According to DFT-PBE, F$_{3}$Fe$_{2}$O (Cmcm) (remark: not the ground state; doubtful: the cells may be in different spin or electronic states, so their differences needn't come from the stated change) has a volume of 12.1 Å³ per atom. According to DFT (LDA), HfZrO4 (I41/amd) has an energy of formation of -3.97 eV per atom. According to DFT (LDA), S$_{4}$Se$_{4}$Sn$_{3}$V (P-3m1) (-3% uniaxial deformation along [1-100]) has a net moment of 0.09 μB per atom. At the DFT-PBE level, MnCr2O4 (Fd-3m) shows a net moment of 0.14 μB per atom. In experiments on it, the saturation moment per atom is 0.171 μB (spinel, net moment below Curie temperature, conical spiral structure). At the DFT-PBE level, Sn2CGe (P-4m2) (remark: doubtful: it includes the strain energy of another functional's geometry) shows an energy of formation of 0.63 eV per atom. At the DFT (LDA) level, CdNiCl4 (C2/m) shows a mean electron mass of 2.58 electron masses. According to DFT-PBE, Cd$_{4}$Fe$_{2}$Ho$_{3}$Tm$_{2}$ (Pbam) has a lattice constant a of 7.760 Å, a lattice constant b of 17.93 Å and a lattice constant c of 3.630 Å. According to PW91, HfZr3S8 (Pmmm) has a density of states within about 0.4 eV of the Fermi level of 0.232 states/eV per atom. At the WC level, S$_{3}$SnSr (R3m) shows a calculated smallest direct gap of 0.524 eV. At the DFT-PBE level, Ba$_{2}$Bi$_{2}$O$_{5}$ (P2$_{1}$/c) shows a mean electron mass of 0.67 electron masses. At the DFT-PBEsol level, HfTa$_{2}$ (Fd-3m) shows a volume of 19.4 Å³ per atom. At the DFT-PBEsol level, Cs2SrV4O12 (P4/mmm) (at 1.5 GPa) shows a lattice constant a of 7.839 Å, a lattice constant c of 5.520 Å, a density of 3.667 g/cm³, a mean distance to the nearest neighbour of 1.883 Å, a shortest distance from V to its first shell of neighbours of 1.645 Å and a longest distance from V to its first shell of neighbours of 1.785 Å. In the lab, Cs2SrV4O12 (P4/mmm) at ambient pressure shows a = 7.916, c = 5.58 Å (diffraction).